First-principles data

Crystal; Space group; System; Functional; Remark; Result; measured
Al1 Ca1 O1 Sc2; P4/mmm; -; AM05; -; formation enthalpy -1.39 eV per atom; -
As1 Cs1 Zn1; C2/m; under 4 GPa; r²SCAN; -; average volume per atom 28.5 Å3/atom; -
Ba2LaRuO6; P-1; at 8 GPa; r²SCAN; "not the ground state; without LO-TO splitting"; maximum zone-center phonon frequency (no LO-TO splitting) 788 cm⁻¹; -
Hf2 Rh1 Zr1; P4/mmm; uniaxial strain ∥ [110]: +1.6%, transverse dimensions constant; PBEsol; without LO-TO splitting; maximum zone-center phonon frequency (no LO-TO splitting) 184 cm⁻¹; -
ε-Ag3Sn; Pmmn; +0.75% uniaxial strain along [010]; HSE06; -; "near-Fermi-level density of states (DOS, window half-width ≈ 0.2 eV) 0.210 states/eV per atom; energy difference ΔE with respect to the unstrained lattice 0.271 meV atom⁻¹; σ (uniaxial, tension positive) 0.597 GPa"; -
Cd3 Fe1 Ir2; P4/mmm; -; BEEF-vdW; not the ground state; average volume per atom 17.3 Å3/atom; -
TiNbZn; Imm2; on the lattice of TiNbAl; PBEsol; -; "near-Fermi-level density of states (DOS, window half-width ≈ 0.2 eV) 0.738 states/eV per atom; Fermi-surface average of v_F 3.402 10⁵ m/s; orientationally averaged unscreened plasma frequency 3.864 eV; directionally averaged resistivity–mean free path product 12.84 10⁻¹⁶ Ω m²"; -
Ba1 N2 V1; P4/nmm; -; r²SCAN; without LO-TO splitting; maximum zone-center phonon frequency (no LO-TO splitting) 758 cm⁻¹; -
Al1 Sb2 Zr1; Amm2; -; r²SCAN; -; formation enthalpy -0.49 eV per atom; -
KCN; Pmmn; -; PET-OMat-S (machine-learned potential); -; formation enthalpy -0.36 eV per atom; KCN (Fm-3m): formation enthalpy = -113 kJ/mol, or -0.39 eV/atom (298 K)
MnP-type tungsten phosphide; Pnma; ε_[100] = -1%, uniaxial; r2SCAN+SOC; -; "near-Fermi-level density of states (DOS, window half-width ≈ 0.2 eV) 0.374 states/eV per atom; energy difference ΔE with respect to the unstrained lattice 1.157 meV atom⁻¹; σ (uniaxial, tension positive) -2.549 GPa"; -
nickel trialuminide; P-1; -; PBEsol+DMFT; -; calculated energy gap 0.00 eV; NiAl3 (Pnma): band gap = 0 eV (metallic, no gap)
Fe6 Ge1 Zn1; P4/mmm; +1.6% biaxial strain in (001), no Poisson relaxation; r²SCAN; -; lowest zone-center optical phonon frequency (negative if imaginary) 147.9 cm⁻¹; -
Pt2Si; I4/mmm; -; HSE06; -; average volume per atom 15.3 Å3/atom; volume = 15.49 Å³/atom (diffraction)
Al1 Nb1 Ru2; Fm-3m; uniaxial strain ∥ [001]: +1.6%, transverse dimensions constant; HSE06; -; "energy difference ΔE with respect to the unstrained lattice 5.219 meV atom⁻¹; σ (uniaxial, tension positive) 7.160 GPa"; -
ScCu4In; F-43m; -; MS2; -; average volume per atom 14.1 Å3/atom; -
MgAgGaS3; Cm; -; optPBE-vdW; -; average volume per atom 22.7 Å3/atom; -
Ga1 Hf1 Ti1 Zn1; I-4m2; -; LDA; -; "near-Fermi-level density of states (DOS, window half-width ≈ 0.2 eV) 0.762 states/eV per atom; Fermi-surface average of v_F 3.533 10⁵ m/s"; -
AlVO4; F-43m; -; r²SCAN; -; average electron effective mass 3.45 m₀; -
LuS2; C2/m; -; DD-RSH-CAM; -; calculated minimum direct band gap 3.421 eV; -
Ba1 Cu1 Ni1 Si1; P6_3mc; -; PBEsol; -; resistivity ρ at 300 K 19.7 uOhm cm; -
ordered Ge0.8Sn0.2S0.2Se0.8; R3m; uniaxial strain ∥ [1-100]: +2.25%, transverse dimensions constant; PET-MAD-S 1.6 (machine-learned potential); -; lowest zone-center optical phonon frequency (negative if imaginary) 33.01 cm⁻¹; -
Cu2GaBS4; I-4; +3% uniaxial strain along [100]; HSE06; -; "calculated minimum direct band gap 3.003 eV; energy difference ΔE with respect to the unstrained lattice 3.988 meV atom⁻¹; σ (uniaxial, tension positive) 2.617 GPa"; -
NiC2N2SeS; Cm; -; LDA+U; -; average volume per atom 15.5 Å3/atom; -